Computed values

When WS2 (R3m) is measured, the optical gap is 2.12 eV (nanostructure, 1 layer, 12 K, reflection contrast). When a sheet of 3R-WS2 (R3m) (2 layers) is calculated with PBE+D3(BJ), the calculated bandgap energy is 1.37 eV.
When a sheet of SnO (Pmn21) (2 layers) is calculated with DFT-LDA, the electron effective mass m* is 0.38 mₑ.
When a (001) film of WGeSi (about 12 Å thick ({110} on the underlying tetragonal axes), with Hf for the outermost Ge) is calculated with DFT (PBE), the work function Φ is 3.55 eV.
When the In_Al defect in alpha2-Ti3Al (1 in 6) is calculated with DFT (PBEsol), the ΔE_sub is 0.52 eV.
We ran DFT-LDA on the N_S defect in wurtzite ZnS (1 in 18) (remark: doubtful: it includes the strain energy of another functional's geometry) and found that its ΔE_sub is 2.78 eV.
We ran PET-MAD-S 1.6 (machine-learned potential) on ordered Sc0.125In0.125Al0.75N (Cm) and found that its isotropic shear modulus μ (Hill approximation) is 92.58 GPa, its Hill Young's modulus E_H is 236.7 GPa, its maximum zone-centre vibrational frequency of the computational cell is 821.9 cm^-1 and its excess enthalpy over a mechanical mixture of P3m1 InAl3N4 and P3m1 ScAl3N4 is 0.735 meV atom⁻¹.
We ran vdW-DF-cx on a neutral Ar interstitial in La3AgSiS7 (P63) (24-atom cell, from the pure elements) (remark: doubtful: it includes the strain energy of another functional's geometry) and found that its E_f is 2.63 eV.
When the Sb_Sn defect (site 1 of 2) in ordered SnW0.5Mo0.5S4 (Pmm2) (1 in 4) is calculated with rVV10, the density of states N(E) averaged over approximately E_F ± 0.4 eV is 0.347 states/eV per atom.
When the In_Sr defect in Sr2NCl (R-3m) (1 in 14) is calculated with r2SCAN+rVV10, the net spin magnetisation per cell is 1 μ_B and the maximum local spin moment is 0.220 μ_B.
We ran PBE+D3(BJ) on ordered Mg0.5Zn0.5SiO3 (I222) (remark: doubtful: it includes the strain energy of another functional's geometry) and found that its formation energy is -2.39 eV per atom.
We ran PET-MAD-S 1.6 (machine-learned potential) on ordered Ta1.5Nb0.5ZrSn (Pm) and found that its isotropic shear modulus μ (Hill approximation) is 49.86 GPa, its Hill Young's modulus E_H is 132.5 GPa, its maximum zone-centre vibrational frequency of the computational cell is 215.5 cm^-1 and its excess enthalpy over a mechanical mixture of Pmm2 Ta3Nb3Sn2 and Pmm2 Ta3Zr3Sn2 is 8.545 meV atom⁻¹.
In the lab, Sn3N4 (Fd-3m) shows an ionisation energy of 5.9 eV (film). We ran r2SCAN meta-GGA on the (0001) surface plane of β-Sn3N4 (P63/m) (3.4 Å film) and found that its IP is 6.28 eV.